Simulation summary

AM05 gives cubic BaSrMnVO₆ [F-43m] a near-Fermi-level density of states (DOS, window half-width ≈ 0.2 eV) of 0.231 states/eV per atom, a DOS spin polarization near E_F of -48.13 % and a largest local spin magnetic moment μ_spin of 2.275 μB.
GGA-PBEsol gives trigonal CoPtRu₂Si₅ [P3m1] (remark: doubtful: it relaxed to a cell whose proportions differ from the given one's by over 8%) a formation energy from the elements of -0.36 eV/atom.
vdW-DF2 predicts that rhombohedral Cd₄ZnS₅ [R3m] (under biaxial strain of +1.6% in the (0001) plane) has an electron band mass of 0.13 m₀.
PET-OMat-S (machine-learned potential) predicts that tetragonal YCuCoP₂ [I-4m2] has a C44 of 79.13 GPa, a Poisson's ratio (Voigt–Reuss–Hill average) of 0.275, a longitudinal acoustic velocity (polycrystalline average) of 5.903 km s⁻¹, a shear sound speed (polycrystalline) of 3.291 km s⁻¹ and a θ_D^el of 448.7 K.
r²SCAN predicts that FeNi2Ga [P4/mmm] (at 5 GPa) (remark: doubtful) has an orbital moment of the most magnetic element of 0.046 μB.
HSE06+D3(BJ) predicts that trigonal Hf₅SSe₉ [P3m1] has a calculated E_gap of 1.14 eV.
r²SCAN predicts that rhombohedral Li₇NbO₆ [R3] (under biaxial strain of +1% in the (11-20) plane) (remark: doubtful) has an electron band mass of 2.86 m₀.
Experiment gives Na2O (Fm-3m) a volume of 14.25 Å³/atom (diffraction). SevenNet-l3i5 (machine-learned potential) gives tetragonal Na₂O [P4₂/mnm] a V/N of 17.1 Å^3/atom.
r2SCAN+rVV10 gives tetragonal WCr₂PtC [P4/mmm] (ε_biax = +1% in the (001) plane, all other strains zero) a total magnetic moment per atom of 0.00 μB per atom.
vdW-DF-cx gives rhombohedral PbSrPBr [R3m] (uniaxial [1-100] strain of +1%) an electron band mass of 0.29 m₀.
WC gives cubic NbMoRuPt [F-43m] (in the NbMoRuNi lattice) a near-Fermi-level density of states (DOS, window half-width ≈ 0.2 eV) of 1.013 states/eV per atom and an average electron speed at the Fermi level of 3.585 10⁵ m/s.
HSE predicts that trigonal Tc₃Si₂Te₆ [P-31c] (in the Mn₃Si₂Te₆ lattice) (remark: doubtful: a missing or small moment may come from starting with too little spin, or none) has a calculated E_gap of 0.00 eV.
GGA-PBEsol predicts that orthorhombic Sc₃S [Cmcm] (uniaxial [010] strain of +1.5%) has a V/N of 19.4 Å^3/atom.
GGA-PBEsol gives orthorhombic SrCu₂O₃ [Pmmn] (under biaxial strain of +1.6% in the (010) plane) a near-Fermi-level density of states (DOS, window half-width ≈ 0.4 eV) of 0.303 states/eV per atom, an E_strained − E_unstrained of 2.968 meV per atom and a ⟨σ_∥⟩ (tension positive) of 2.418 GPa.
PET-OMat-S (machine-learned potential) predicts that LaRuFeSi2 [I-4m2] has a shear modulus (VRH average) of 69.53 GPa, a Young's modulus (Voigt–Reuss–Hill average) of 173.1 GPa, a C11 of 221.9 GPa, a C12 of 96.35 GPa, a C13 of 67.91 GPa and a C33 of 143.7 GPa.
GGA-PBEsol predicts that Fe10SnGe [C2/m] has a near-Fermi-level density of states (DOS, window half-width ≈ 0.4 eV) of 0.864 states/eV per atom, a DOS spin polarization near E_F of 6.36 % and a largest local spin magnetic moment μ_spin of 2.368 μB.
N12 gives hexagonal AuRhSe₂ [P6₃/mmc] an incompressibility of 92 GPa.
GGA-PBEsol predicts that MgHg2Zn2Te5 [R3m] (R3m order with 21% unlike pairs) has a V/N of 31.7 Å^3/atom.
HSE predicts that tetragonal Mn₅Ga₂Ge [I-4m2] (under biaxial strain of +2% in the (001) plane) (remark: not the ground state) has a calculated E_gap of 0.00 eV.
GGA-PBEsol gives orthorhombic AgCu₂ [Cmcm] a θ_D^el of 259.5 K.
rVV10 gives monoclinic C₂H₆Hg [P2₁/c] a V/N of 10.6 Å^3/atom.
r²SCAN predicts that Ag3CuRu2 [Amm2] (-1.5% biaxial strain in the (001) plane) has a length of lattice vector a of 4.600 Å, a unit cell dimension b of 2.679 Å, a cell length c of 14.88 Å, a mass per unit volume of 10.67 g/cm³, an average nearest-neighbor distance of 2.679 Å and a minimum distance from Ru to its nearest neighbors of 2.679 Å.
r²SCAN gives hexagonal VNi₇ [P-6m2] (in the HfNi₇ lattice) (remark: doubtful) a DOS spin polarization near E_F of -71.75 % and a largest local spin magnetic moment μ_spin of 1.083 μB.
HSE predicts that orthorhombic NiIr₂Cu₃ [Pmmm] has a θ_D^el of 324.4 K.
vdW-DF2 gives monoclinic InFe₅S₈ [C2/m] a total magnetic moment per atom of 0.13 μB per atom.
LDA gives trigonal Ti₆CO₂ [P-31m] a formation energy from the elements of -1.66 eV/atom.
r²SCAN gives hexagonal Pd₂AgCu₂In [P-6m2] (in the Ni₂AgCu₂In lattice) a near-Fermi-level density of states (DOS, window half-width ≈ 0.2 eV) of 0.307 states/eV per atom.
r2SCAN+D3(BJ) gives SbAlB2P4 [P3m1] a near-Fermi-level density of states (DOS, window half-width ≈ 0.2 eV) of 0.212 states/eV per atom.
SevenNet-l3i5 (machine-learned potential) predicts that trigonal Eu₂H₃I [P-3m1] has an incompressibility of 40 GPa.
MACE-MPA-0 (machine-learned potential) gives orthorhombic Hf₂FeSi [Amm2] a θ_D^el of 316.0 K.
r²SCAN predicts that SrY2S4 [P2/m] has a θ_D^el of 340.1 K.
GGA-PBEsol predicts that tetragonal MnFe₆Co [P4/mmm] (uniaxial [001] strain of -1.5%) has a near-Fermi-level density of states (DOS, window half-width ≈ 0.2 eV) of 1.008 states/eV per atom, a DOS spin polarization near E_F of 32.22 %, a largest local spin magnetic moment μ_spin of 2.255 μB, an E_strained − E_unstrained of 1.443 meV per atom and a longitudinal stress in uniaxial tension (+) or compression (−) of -2.819 GPa.